First-principles data

Task: estimate the SCAN result for Ga2Sr (P6/mmm) (-4.5% strain along [1-100], no Poisson relaxation) (remark: doubtful).
Answer: E_strain 23.35 meV per atom

Q: What does MACE-MPA-0 (machine-learned potential) give for beta-SrBr2 (Fm-3m)?
A: The polycrystalline longitudinal elastic wave velocity vl is 3.115 km s⁻¹, the polycrystalline shear wave velocity is 1.426 km s⁻¹ and the θD^el is 147.2 K.

Task: estimate the DFT (PBE) result for V3Pt (Pm-3n) (on the lattice of Ti3Pt).
Answer: net magnetic moment μ 0.00 Bohr magnetons per atom

Task: estimate the DFT (PBE) result for Cd4S3Se (Amm2) (+3% uniaxial strain along [010]).
Answer: E_strain 3.184 meV per atom and tension-positive uniaxial stress 1.356 GPa

Q: What does DFT-LDA give for an isolated sheet of ScSb3Se2Te4 (remark: doubtful: it includes the strain energy of another functional's geometry)?
A: The formation energy per atom is -0.43 eV atom⁻¹.

Q: What does DFT (PBE) give for AlGa3In3As7 (R3m)?
A: The formation energy per atom is -0.29 eV atom⁻¹.

Q: What does GFN1-xTB (tight binding) give for CuPt-type GaInP2?
A: The volume per atom is 24.1 Å3/atom.

Q: What does optB88-vdW give for Mo3TaS8 (P-6m2)?
A: The volume per atom is 18.8 Å3/atom.

Task: estimate the LAK result for TiWO4 (Cmmm).
Answer: mean density of states in a window of roughly ±0.2 eV centred on EF 0.597 states/eV per atom

Task: estimate the DFT (PBE) result for Fe3Si (Fm-3m).
Answer: net magnetic moment μ 1.24 Bohr magnetons per atom
Measurements on it find a saturation moment per atom of 1.15 μB (D0_3, polycrystal, 300 K, MPMS magnetometry).

Task: estimate the MACE-MPA-0 (machine-learned potential) result for NiHfSi2 (Pmn21).
Answer: volume per atom 14.0 Å3/atom

Q: What does RPBE give for La4O4SSe (P2/m) (under biaxial strain of +3.6% in the (001) plane)?
A: The me* is 0.97 m₀.

Q: What does r2SCAN meta-GGA give for Ru2Ta4N3 (C2/m)?
A: The volume per atom is 12.8 Å3/atom.

Q: What does vdW-DF-cx give for SnW3S4Se4 (Pmm2)?
A: The formation energy per atom is -0.49 eV atom⁻¹.

Q: What does DFT (PBE) give for Mo3Ti3Si4 (Amm2)?
A: The volume per atom is 14.8 Å3/atom.

Task: estimate the DFT-LDA result for MoWO4 (P-6m2) (under biaxial strain of -3% in the (0001) plane).
Answer: volume per atom 10.5 Å3/atom

Q: What does DFT (PBEsol) give for Li2SbNbO6 (R-3)?
A: The lowest optical-branch frequency at the BZ center (negative for an imaginary mode) is 123.1 cm⁻¹.

Task: estimate the MACE-MPA-0 (machine-learned potential) result for Cu2HfSc (P4/mmm) (uniaxially strained by +1% along [100]).
Answer: E_strain 0.483 meV per atom and tension-positive uniaxial stress 0.901 GPa

Q: What does DFT-LDA give for CuAl (P-6m2) (+2% strain along [1-100], no Poisson relaxation)?
A: The mean density of states in a window of roughly ±0.2 eV centred on EF is 0.235 states/eV per atom, the mean magnitude of the group velocity on the Fermi surface is 8.308 10⁵ m/s and the E_strain is 2.358 meV per atom.

Q: What does DFT-LDA give for AuLaCaSi3 (Amm2) (under biaxial strain of -2.25% in the (001) plane)?
A: The mean density of states in a window of roughly ±0.4 eV centred on EF is 0.456 states/eV per atom and the average in-plane stress (σxx + σyy)/2 (tensile > 0) is -3.289 GPa.

Q: What does DFT (PBEsol) give for InNbC2 (P63mc)?
A: The mh* (harmonic average over directions) is 0.706 m₀.

Task: estimate the rev-vdW-DF2 result for 1T-HfSe2 (uniaxially strained by -1% along [11-20]).
Answer: volume per atom 24.7 Å3/atom

Task: estimate the r2SCAN meta-GGA result for alpha-Ti3C2Si.
Answer: mean density of states in a window of roughly ±0.4 eV centred on EF 0.304 states/eV per atom

Task: estimate the PET-OMat-S (machine-learned potential) result for Cd3Ni4Ge3 (P2/m) (remark: without LO-TO splitting).
Answer: highest Γ-point phonon frequency 289 cm⁻¹

Task: estimate the DFT (PBEsol) result for SnCs2BrClI4 (I4mm) (under biaxial strain of +1.5% in the (001) plane) (remark: doubtful).
Answer: mh* (harmonic average over directions) 0.756 m₀

Q: What does DFT (PBEsol) give for ZnY4P4O (P-43m)?
A: The formation energy per atom is -1.56 eV atom⁻¹.

Task: estimate the DFT (PBE) result for Pd (Fm-3m).
Answer: elastic stiffness coefficient c44 63.81 GPa
When it is measured, the C44 is 71.73 GPa (single crystal, 300 K).

Task: estimate the r2SCAN meta-GGA result for Al4Ni3Co (Im-3m).
Answer: net magnetic moment μ 0.19 Bohr magnetons per atom

Q: What does DFT-LDA give for CrAgCs2Cl6 (P-3m1) (uniaxially strained by +1% along [11-20])?
A: The volume per atom is 25.7 Å3/atom.

Q: What does MACE-MPA-0 (machine-learned potential) give for Co2Cu3 (R-3m)?
A: The formation energy per atom is 0.12 eV atom⁻¹.

Task: estimate the rigid-ion Morse (force field) result for TiGe2O6 (C222) (under 2.5 GPa pressure).
Answer: volume per atom 17.4 Å3/atom

Q: What does DFT (PBEsol) give for Zn3SSe2 (I-4m2)?
A: The lowest optical-branch frequency at the BZ center (negative for an imaginary mode) is 61.26 cm⁻¹.